Computed values

CoWP [No. 62], under an applied pressure of 6 GPa; r²SCAN; density of states within about 0.4 eV of the Fermi level: 0.545 states/eV per atom
CoBr2 [P-3m1]; GGA-PBEsol; net moment: 1.0 μB/atom
SbTaCl₈ [No. 3]; DFT-LDA (remark: doubtful); mean electron mass: 1.76 m_e
cubic SrF2 [Fm-3m], at 4 GPa; PET-MAD-S 1.6 (machine-learned potential); volume: 15 Å³/atom; vs experiment: SrF2 (Fm-3m) at ambient pressure: volume 16.26 Å³/atom (diffraction)
RuNiAl2 [P4/mmm], +1.6% uniaxial strain along [001], other dimensions held; RPBE; calculated band gap: 0.0 eV
NaFeAsO₄ [No. 62]; GGA-PBE (remark: not the ground state); net moment: 0.6 μB/atom
MgZn₃F₈ [No. 71]; HSE; calculated smallest direct gap: 6.664 eV
TiWCo6 [P-6m2]; GGA-PBE; density of states within about 0.2 eV of the Fermi level: 0.973 states/eV per atom
HfNb₂CN₂ [No. 156], biaxial ε_∥ = +1.5%, (0001) plane; DFT-LDA; lattice constant a: 3.177 Å; lattice constant c: 7.540 Å; density: 10.19 g/cm³; mean distance to the nearest neighbour: 2.211 Å; shortest distance from C to its first shell of neighbours: 2.217 Å; longest distance from C to its first shell of neighbours: 2.249 Å
Ga₂PBi [No. 160], uniaxial ε_[0001] = -3%, ε_⊥ = 0; PBE+D3; density of states within about 0.2 eV of the Fermi level: 0.136 states/eV per atom
ZrNbN₂ [No. 123], -2% [110] uniaxial strain; r²SCAN; density of states within about 0.2 eV of the Fermi level: 0.424 states/eV per atom; energy relative to the unstrained cell: 8.773 meV/atom; uniaxial stress, positive in tension: -12.82 GPa
RbLiClBr [No. 160]; SevenNet-l3i5+D3(BJ) (machine-learned potential); bulk modulus: 22 GPa
aluminum niobate (AlNbO₄) [No. 65], biaxial ε_∥ = +1.6%, (010) plane; HSE06@PBE; calculated band gap: 3.4 eV
Sn₅OS₄ [No. 139]; SCAN; calculated band gap: 0.0 eV
TaV₅N₆ [No. 187]; PET-OMat-S (machine-learned potential); bulk modulus: 345 GPa
CoNi₃Ge₈ [No. 123]; r²SCAN (remark: doubtful: it includes the strain energy of another functional's geometry); energy of formation: -0.1 eV/atom